Computed values

1. Pt2NBr (P-4m2): PET-OMAD-S (machine-learned potential) VRH shear modulus G 26.72 GPa, Hill Young's modulus E_H 74.69 GPa, elastic modulus C11 167.8 GPa, elastic modulus C12 60.36 GPa, elastic modulus C13 117.8 GPa, elastic modulus C33 237.5 GPa
2. trigonal ordered Ta0.5Nb0.5C (#156): MACE-MPA-0 (machine-learned potential) VRH shear modulus G 152.6 GPa, Hill Young's modulus E_H 398.5 GPa, elastic modulus C11 606.1 GPa, elastic modulus C12 261.8 GPa, elastic modulus C13 228.8 GPa, elastic modulus C33 457.1 GPa
3. tetragonal SnFCl (#129): AM05 VRH shear modulus G 20.40 GPa, Hill Young's modulus E_H 54.37 GPa, elastic modulus C11 88.65 GPa, elastic modulus C12 48.18 GPa, elastic modulus C13 40.82 GPa
4. tetragonal lithium antimonide (Li3Sb) (#123): PET-OMat-S (machine-learned potential) VRH shear modulus G 18.95 GPa, Hill Young's modulus E_H 47.76 GPa, polycrystalline Poisson's ratio ν (Hill average) 0.260, longitudinal sound velocity v_l (polycrystalline) 4.256 km/s, transverse sound velocity v_t of the polycrystalline aggregate 2.423 km/s, Debye temperature derived from elastic moduli 304.1 K
5. Ru4GeSi3 (R3): PBEsol VRH shear modulus G 104.4 GPa, Hill Young's modulus E_H 270.5 GPa, elastic modulus C11 378.1 GPa, elastic modulus C12 153.5 GPa, elastic modulus C13 131.5 GPa
6. trigonal Mg2CdZnS4 (#156): PET-OMAD-S+D3(BJ) (machine-learned potential) VRH shear modulus G 18.20 GPa, Hill Young's modulus E_H 49.91 GPa, elastic modulus C11 90.02 GPa, elastic modulus C12 54.39 GPa, elastic modulus C13 47.12 GPa, elastic modulus C33 105.9 GPa
7. trigonal GaAlNP (#156): PET-OMat-S (machine-learned potential) VRH shear modulus G 60.64 GPa, Hill Young's modulus E_H 153.9 GPa, elastic modulus C11 193.0 GPa, elastic modulus C12 65.68 GPa, elastic modulus C13 63.66 GPa, elastic modulus C33 230.7 GPa
8. wurtzite CdTe (P63mc): PBE VRH shear modulus G 12.93 GPa, Hill Young's modulus E_H 34.53 GPa, elastic modulus C11 53.15 GPa, elastic modulus C12 28.25 GPa, elastic modulus C13 22.46 GPa [experiment: CdTe (F-43m): shear modulus = 14.2 GPa; CdTe (zincblende, F-43m): Young's modulus = 37 GPa]
9. trigonal Co5Ag2Cu (#156): EAM (force field) VRH shear modulus G 44.31 GPa, Hill Young's modulus E_H 120.6 GPa, elastic modulus C11 210.2 GPa, elastic modulus C12 127.5 GPa, elastic modulus C13 97.62 GPa, elastic modulus C33 237.3 GPa
10. wurtzite Si0.5Ge0.5 (#186): GFN1-xTB (tight binding) VRH shear modulus G 37.86 GPa, Hill Young's modulus E_H 97.35 GPa, energy relative to the P3m1 phase 13.85 meV/atom, polycrystalline Poisson's ratio ν (Hill average) 0.285, Vickers hardness H_V from an empirical formula 5.717 GPa
11. MoTiSi2 (R-3m): PET-OMat-S (machine-learned potential) VRH shear modulus G 34.56 GPa, Hill Young's modulus E_H 95.17 GPa, elastic modulus C11 181.8 GPa, elastic modulus C12 86.80 GPa, elastic modulus C13 114.2 GPa, elastic modulus C33 167.9 GPa
12. orthorhombic AsNbO4 (#65): SevenNet-0 (machine-learned potential) VRH shear modulus G 63.97 GPa, Hill Young's modulus E_H 164.8 GPa
13. orthorhombic BaCa2Ti3O9 (#65): rigid-ion Morse (force field) VRH shear modulus G 94.24 GPa, Hill Young's modulus E_H 239.0 GPa, polycrystalline Poisson's ratio ν (Hill average) 0.268, longitudinal sound velocity v_l (polycrystalline) 7.943 km/s, transverse sound velocity v_t of the polycrystalline aggregate 4.473 km/s, Debye temperature derived from elastic moduli 649.5 K
14. SnGeO3 (C2/c): MACE-MPA-0 (machine-learned potential) VRH shear modulus G 30.61 GPa, Hill Young's modulus E_H 77.11 GPa, polycrystalline Poisson's ratio ν (Hill average) 0.260, longitudinal sound velocity v_l (polycrystalline) 4.291 km/s, transverse sound velocity v_t of the polycrystalline aggregate 2.446 km/s, Debye temperature derived from elastic moduli 324.4 K
15. trigonal ordered In0.5Ga0.5Sb (#156): PBE (remark: doubtful) VRH shear modulus G 22.40 GPa, Hill Young's modulus E_H 56.47 GPa, elastic modulus C11 70.64 GPa, elastic modulus C12 25.99 GPa, elastic modulus C13 18.57 GPa, elastic modulus C33 86.48 GPa
16. B4 magnesium oxide, on the lattice of ZnO: PBEsol VRH shear modulus G 49.02 GPa, Hill Young's modulus E_H 130.0 GPa, elastic modulus C11 198.9 GPa, elastic modulus C12 102.4 GPa, elastic modulus C13 86.42 GPa [experiment: MgO (Fm-3m): Young's modulus = 310 GPa (at room temperature, on a single crystal); unstrained MgO (rock salt, Fm-3m): shear modulus = 130 GPa (293 K)]
17. orthorhombic KLiTa2O6 (#65): SevenNet-l3i5 (machine-learned potential) VRH shear modulus G 98.40 GPa, Hill Young's modulus E_H 237.8 GPa, polycrystalline Poisson's ratio ν (Hill average) 0.208, longitudinal sound velocity v_l (polycrystalline) 6.368 km/s, transverse sound velocity v_t of the polycrystalline aggregate 3.865 km/s, Debye temperature derived from elastic moduli 544.9 K
18. tetragonal Mg2Co3Fe3C2 (#115): MACE-MPA-0 (machine-learned potential) VRH shear modulus G 82.38 GPa, Hill Young's modulus E_H 212.1 GPa, elastic modulus C11 295.8 GPa, elastic modulus C12 97.94 GPa, elastic modulus C13 102.4 GPa, elastic modulus C33 296.0 GPa
19. Cu2Zn3O5 (R3m): SevenNet-l3i5 (machine-learned potential) VRH shear modulus G 15.48 GPa, Hill Young's modulus E_H 44.64 GPa, elastic modulus C11 174.5 GPa, elastic modulus C12 121.5 GPa, elastic modulus C13 99.06 GPa, elastic modulus C33 159.6 GPa
20. cubic B4SbP3 (#215): GFN1-xTB (tight binding) VRH shear modulus G 114.6 GPa, Hill Young's modulus E_H 273.6 GPa, elastic modulus C11 266.7 GPa, elastic modulus C12 89.75 GPa, elastic modulus C44 136.3 GPa, polycrystalline Poisson's ratio ν (Hill average) 0.193
21. GeH (P-3m1), on the lattice of SiH: r²SCAN+rVV10 VRH shear modulus G 21.98 GPa, Hill Young's modulus E_H 53.93 GPa, elastic modulus C11 134.9 GPa, elastic modulus C12 43.18 GPa, elastic modulus C13 11.90 GPa, elastic modulus C33 19.41 GPa
22. orthorhombic ZrCrNbN3 (#44): MACE-MPA-0 (machine-learned potential) VRH shear modulus G 71.24 GPa, Hill Young's modulus E_H 192.9 GPa, polycrystalline Poisson's ratio ν (Hill average) 0.354, longitudinal sound velocity v_l (polycrystalline) 6.627 km/s, transverse sound velocity v_t of the polycrystalline aggregate 3.153 km/s, Debye temperature derived from elastic moduli 478.6 K
23. orthorhombic titanium orthosilicate (TiSiO4) (#65), on the lattice of GeSiO4: SevenNet-l3i5 (machine-learned potential) VRH shear modulus G 125.7 GPa, Hill Young's modulus E_H 331.8 GPa, polycrystalline Poisson's ratio ν (Hill average) 0.320, longitudinal sound velocity v_l (polycrystalline) 10.38 km/s, transverse sound velocity v_t of the polycrystalline aggregate 5.339 km/s, Debye temperature derived from elastic moduli 862.7 K
24. rhombohedral iron palladium (FePd) (#166): MEAM (force field) VRH shear modulus G 47.56 GPa, Hill Young's modulus E_H 130.5 GPa, energy relative to the P3m1 phase -20.37 meV/atom, polycrystalline Poisson's ratio ν (Hill average) 0.372, longitudinal sound velocity v_l (polycrystalline) 4.862 km/s, transverse sound velocity v_t of the polycrystalline aggregate 2.198 km/s
25. LaScY2O6 (R3): SevenNet-0+D3(BJ) (machine-learned potential) VRH shear modulus G 51.98 GPa, Hill Young's modulus E_H 138.7 GPa, elastic modulus C11 235.2 GPa, elastic modulus C12 130.4 GPa, elastic modulus C13 96.18 GPa, elastic modulus C33 168.1 GPa
26. CsCl-type LiPb: PET-MAD-S 1.6 (machine-learned potential) VRH shear modulus G 10.25 GPa, Hill Young's modulus E_H 28.05 GPa, elastic modulus C11 47.29 GPa, elastic modulus C12 29.61 GPa, elastic modulus C44 11.31 GPa, polycrystalline Poisson's ratio ν (Hill average) 0.368
27. monoclinic Ga5AlAs6 (#8): GFN1-xTB (tight binding) VRH shear modulus G 29.32 GPa, Hill Young's modulus E_H 74.74 GPa, polycrystalline Poisson's ratio ν (Hill average) 0.275, Vickers hardness H_V from an empirical formula 4.427 GPa, longitudinal sound velocity v_l (polycrystalline) 4.418 km/s, transverse sound velocity v_t of the polycrystalline aggregate 2.463 km/s
28. rhombohedral ordered In0.8Ga0.2As (#160): PET-MAD-S 1.6 (machine-learned potential) VRH shear modulus G 26.56 GPa, Hill Young's modulus E_H 68.89 GPa, elastic modulus C11 96.13 GPa, elastic modulus C12 39.01 GPa, elastic modulus C13 32.10 GPa, elastic modulus C33 109.9 GPa
29. trigonal Co3NiSiGe (#156): SevenNet-0 (machine-learned potential) VRH shear modulus G 24.55 GPa, Hill Young's modulus E_H 70.66 GPa, elastic modulus C11 272.7 GPa, elastic modulus C12 209.4 GPa, elastic modulus C13 122.9 GPa, elastic modulus C33 292.0 GPa
30. monoclinic PbHf2SiO8 (#3): CHGNet 0.3.0 (machine-learned potential) VRH shear modulus G 75.91 GPa, Hill Young's modulus E_H 202.6 GPa, polycrystalline Poisson's ratio ν (Hill average) 0.334, longitudinal sound velocity v_l (polycrystalline) 5.959 km/s, transverse sound velocity v_t of the polycrystalline aggregate 2.972 km/s, Debye temperature derived from elastic moduli 438.6 K
31. monoclinic Mg6STe5 (#8): PET-OMat-S (machine-learned potential) VRH shear modulus G 12.75 GPa, Hill Young's modulus E_H 34.23 GPa
32. rhombohedral ordered PdSe0.75S1.25 (#146): PET-OMat-S (machine-learned potential) VRH shear modulus G 11.91 GPa, Hill Young's modulus E_H 34.14 GPa, elastic modulus C11 108.5 GPa, elastic modulus C12 76.91 GPa, elastic modulus C13 68.47 GPa, elastic modulus C33 125.2 GPa